Computed values

compound  space group  system  method  remark  highest optical phonon frequency at Γ [cm^-1]  measured
NaTaS3  R3c  -  PET-OMAD-S+D3(BJ) (machine-learned potential)  without LO-TO splitting  483  -
CaCdF4  No. 123  biaxially strained by +1.6% in the (100) plane  PET-OMAD-S+D3(BJ) (machine-learned potential)  without LO-TO splitting  382  -
B2 cobalt aluminide  No. 221  lattice parameters set to CoFe values  GGA-PBEsol  without LO-TO splitting  358  -
B2 MgLa  No. 221  -  GGA-PBEsol  without LO-TO splitting  204  -
Pb2TiCrO6  No. 123  -  SevenNet-0 (machine-learned potential)  without LO-TO splitting  449  -
GaAl3N4  P3m1  +0.8% uniaxial strain along [0001]  DFT-LDA  without LO-TO splitting  819  -
SnSi2Ge3  No. 119  -  GFN1-xTB (tight binding)  without LO-TO splitting  341  -
MoAl2  I4/mmm  -  GGA-PBE  without LO-TO splitting  300  -
SnZnSeTe  P3m1  -  GGA-PBEsol  without LO-TO splitting  191  -
2H-tungsten diselenide  No. 194  (0001) biaxial strain, ε∥ = -3.6%, ε⊥ = 0  GFN1-xTB (tight binding)  without LO-TO splitting  323  unstrained WSe2 (P63/mmc): highest zone-centre phonon = 310 cm⁻¹ (resonant Raman scattering)
PbSrTi2O6  No. 99  -  GGA-PBE  without LO-TO splitting  773  -
RbNbNCl  No. 187  -  MACE-MPA-0 (machine-learned potential)  without LO-TO splitting  582  -
HfSiO4 (hafnium silicate)  No. 216  -  MACE-MPA-0 (machine-learned potential)  without LO-TO splitting  1001  HfSiO4 (I41/amd): highest zone-centre phonon = 1018 cm⁻¹ (Raman spectroscopy)
3C-silicon carbide  No. 216  -  PBE+D3  without LO-TO splitting  784  highest zone-centre phonon = 797.5 cm⁻¹ (3C (zinc blende), 292 K, FTIR reflectance)
BaIn2SbP  No. 186  -  MACE-MPA-0 (machine-learned potential)  without LO-TO splitting  197  -
ordered Si0.125Ge0.875  No. 25  -  GGA-PBE  without LO-TO splitting  372  -
InAlPAs  No. 25  -  GGA-PBE  without LO-TO splitting  393  -
CdBeSSe  No. 156  -  MACE-MPA-0 (machine-learned potential)  without LO-TO splitting  517  -
Ru2B3  No. 194  biaxially strained by -1% in the (0001) plane  PET-MAD-S 1.6 (machine-learned potential)  without LO-TO splitting  726  -
CdBi2  I4122  -  PET-MAD-S 1.6 (machine-learned potential)  without LO-TO splitting  119  -
YGa2N3  No. 71  -  GGA-PBEsol  without LO-TO splitting  594  -
hcp cadmium  -  biaxially strained by -1.5% in the (0001) plane  PET-OMAD-S (machine-learned potential)  without LO-TO splitting  102  -
HfZrSi2S8  No. 119  -  GGA-PBEsol  without LO-TO splitting  576  -
ScLuTa2O8  No. 3  -  MACE-MPA-0 (machine-learned potential)  without LO-TO splitting  796  -